Simulation summary

In the lab, ZnO (P63mc) shows an electronic permittivity of 3.7. DFT (PBE) gives B3 zinc monoxide (remark: doubtful) a mean electronic relative permittivity of 7.301.

DFT (PBE) gives Li2PtH4 in I4/mmm a mean electronic relative permittivity of 4.656 and a long-wavelength refractive index (mean over directions) of 2.158.

In experiments on SrTiO3 (Pm-3m), the electronic permittivity is 5.1 (cubic perovskite, single crystal, ellipsometry) and the refractive index is 2.41 (cubic, 298 K). In experiments on SrTiO3 (phase not stated), the size of the birefringence is 0.001 (single crystal, 99% 18O-substituted, ferroelectric, approximate low-temperature maximum, zero field, rotating analyzer). DFT (PBE) gives cubic strontium titanium trioxide a mean electronic relative permittivity of 6.336, a long-wavelength refractive index (mean over directions) of 2.517 and a birefringence (extraordinary less ordinary index) of 0.000.

DFT (PBEsol) gives YScTa2O8 in P2 a mean electronic relative permittivity of 4.910 and a long-wavelength refractive index (mean over directions) of 2.216.

DFT (PBEsol) gives AlB3InN5 in No. 8 a mean electronic relative permittivity of 5.662 and a long-wavelength refractive index (mean over directions) of 2.379.

DFT (PBEsol) gives Mg2CdZnO4 in C2/m a mean electronic relative permittivity of 4.369 and a long-wavelength refractive index (mean over directions) of 2.090.

DFT (PBE) gives AlMg2NbO6 in No. 146 a mean electronic relative permittivity of 3.974.

DFT (PBEsol) gives Mg5CdS6 in P31m a mean electronic relative permittivity of 4.385, a long-wavelength refractive index (mean over directions) of 2.094 and a birefringence (extraordinary less ordinary index) of 0.024.

DFT (PBE) predicts that ordered GaAs0.25P0.75 in No. 215 (remark: doubtful) has a mean electronic relative permittivity of 11.60 and a long-wavelength refractive index (mean over directions) of 3.406.

DFT (PBEsol) gives As3N5 in No. 44 a mean electronic relative permittivity of 7.050 and a long-wavelength refractive index (mean over directions) of 2.655.

DFT (PBEsol) gives Cd2Mg3Te6Zn in No. 157 (remark: doubtful) a mean electronic relative permittivity of 7.037 and a long-wavelength refractive index (mean over directions) of 2.653.

PW91 gives H6OsSr2 in No. 225 a mean electronic relative permittivity of 4.258, a long-wavelength refractive index (mean over directions) of 2.063 and a birefringence (extraordinary less ordinary index) of 0.000.